How well do first-principles methods describe Nb2O2F3 (C2/c)?

### Volume
| source | value | notes |
|---|---|---|
| PET-MAD-S 1.6 (machine-learned potential) | 12.88 Å³/atom | calculated |
| DFT-r2SCAN | 12.91 Å³/atom | calculated |
| DFT-PBE | 13.15 Å³/atom | calculated |
| r2SCAN+rVV10 | 12.73 Å³/atom | calculated |
| DFT-PBEsol | 12.79 Å³/atom | calculated |
| SevenNet-0 (machine-learned potential) | 13.69 Å³/atom | calculated |
| experiment | 12.79 Å³/atom | 296 K, diffraction |

### Highest zone-center phonon (calculated without LO-TO splitting)
| source | value | notes |
|---|---|---|
| DFT-r2SCAN | 749 cm⁻¹ | calculated |
| experiment | 786 cm⁻¹ | single crystal, 90 K, Raman scattering |